CaIrNiP₂ (#119) by HSE06 → theoretical energy band gap 0.00 eV
GeSc₂Te₄ (#166) by DD-RSH-CAM → theoretical energy band gap 1.12 eV
Hf₂SnGeO₈ (#65) by r2SCAN → theoretical energy band gap 2.65 eV
Al2PSb (R3m), +2.4% biaxial strain in the (0001) plane by HSE06 → theoretical energy band gap 0.94 eV
Ti₂AgGa (#225), on the lattice of Sc2AgGa by HSE06 → theoretical energy band gap 0.00 eV
Ag2SnTeO6 (R3) by HSE06 → theoretical energy band gap 1.89 eV
Mg₂HfZr₇Zn₂ (#107), +2% uniaxial strain along [001] by HSE06 → theoretical energy band gap 0.00 eV
MgAu2ZnAl (P3m1) by PBEsol+D3(BJ) → theoretical energy band gap 0.00 eV
ZnFeSb (P4/nmm) by HISS → theoretical energy band gap 0.00 eV
Cr₄Ru (#87) by WC → theoretical energy band gap 0.00 eV
Ba₂AlNbO₆ (#225), +2% uniaxial strain along [111] by r2SCAN → theoretical energy band gap 3.40 eV
TiS (#189) by PBEsol → theoretical energy band gap 0.00 eV
BaTiP₂S₈ (#147), +4.5% biaxial strain in the (0001) plane by MGGAC → theoretical energy band gap 1.10 eV
SrAgZn₂In (#44) by HSEsol → theoretical energy band gap 0.00 eV
Ir5LiAl4 (P4/mmm), on the lattice of Ir5ZnAl4 by BEEF-vdW → theoretical energy band gap 0.00 eV
beta-Ga₂O₃, -1% biaxial strain in the (001) plane by r2SCAN+D3(BJ)-ATM → theoretical energy band gap 3.12 eV [measured: unstrained Ga2O3 (C2/m): band gap = 4.8 eV]
SrRu₂S₄O₂ (#5), +2% biaxial strain in the (001) plane by PBEsol+DMFT → theoretical energy band gap 0.00 eV
Ru₂CuAl₃ (#65), at 7.5 GPa by HSE06 → theoretical energy band gap 0.00 eV
CsBiN (C2/m) by TM → theoretical energy band gap 0.00 eV
W₂Ge₃ (#139) by HSE06 → theoretical energy band gap 0.00 eV
PtPbBiO₆ (#149), +2.4% biaxial strain in the (0001) plane, other dimensions held by HSE06 → theoretical energy band gap 0.00 eV
BeTe (Cmc21) by PBEsol → theoretical energy band gap 2.09 eV [measured: BeTe (F-43m): band gap = 2.8 eV]
RbIO₃ (#31), on the lattice of CsIO3 by HSE06 → theoretical energy band gap 3.89 eV [measured: unstrained RbIO3 (R3m): optical gap = 4.0 eV (at an unstated temperature)]
NaLi₂BiI₆ (#146) by HSE06 → theoretical energy band gap 3.51 eV